Simulation summary

formula; space group; case; method; remark; result; experiment
Zn2SSe; P3m1, trigonal; -; SevenNet-l3i5 (machine-learned potential); -; enthalpy of formation -0.75 eV/atom; -
ScAlO3; R32, rhombohedral; (10-10) biaxial strain, ε_∥ = +1.5%, ε_⊥ = 0; HSE06; doubtful: the step to a band edge, which was taken from another method's bands, may not hold here; calculated bandgap energy 6.26 eV; -
SnBi5; P-62m, hexagonal; -; PBE; -; enthalpy of formation 0.11 eV/atom; -
HfZrGe2S8; P2, monoclinic; -; PBEsol; doubtful: it includes the strain energy of another functional's geometry; enthalpy of formation -0.76 eV/atom; -
SiGe; Ama2, orthorhombic; -; HSE06; -; calculated minimum vertical band gap 1.060 eV; -
PbSrHf2O6; Pmm2, orthorhombic; -; HSE06@PBE; -; calculated bandgap energy 4.72 eV; -
B2 CuTi; Pm-3m, cubic; -; revPBE; -; enthalpy of formation -0.06 eV/atom; CuTi (P4/nmm): formation enthalpy -22.2 kJ/mol (powder, calorimetry)
CaMgOS; Cm; -; PBEsol; doubtful: the cells may differ in a second way, such as a distortion that only some of them made, so their differences needn't come from the stated change; volume 18.4 A^3/atom; -
Li2HfMoO6; R3; -0.8% biaxial strain in the (0001) plane; PET-OMat-S (machine-learned potential); -; "energy relative to the unstrained structure 1.466 meV per atom; average in-plane normal stress (+ tensile, − compressive) -2.490 GPa"; -
WVO4; Pmn21; -; PBE; -; first-shell V bond distance (max.) 2.044 Å; -
CuScW2O8; P2, monoclinic; -; SevenNet-0 (machine-learned potential); -; volume 11.9 A^3/atom; -
Bi2ScAlO6; R3; -; MACE-MPA-0 (machine-learned potential); -; "G_H 50.66 GPa; E_VRH 128.8 GPa; elastic modulus C11 210.2 GPa; elastic modulus C12 92.83 GPa; elastic modulus C13 30.17 GPa; elastic modulus C33 148.9 GPa"; -
Al2B2N3P; P3m1, trigonal; -; LDA; doubtful: it includes the strain energy of another functional's geometry; enthalpy of formation -0.89 eV/atom; -
MoCo; P4/mmm, tetragonal; -; PBE; -; net magnetization 0.65 Bohr magnetons per atom; -
MnRhLi2; Fm-3m; at 3 GPa; PET-OMat-S (machine-learned potential); -; volume 12.7 A^3/atom; -
WMoSi4; Cmmm, orthorhombic; -; PBE; -; "lattice constant a 4.559 Å; b-axis lattice constant 7.871 Å; c lattice constant 4.559 Å; calculated density 7.959 g/cm^3; average nearest-neighbour interatomic distance 2.608 Å"; -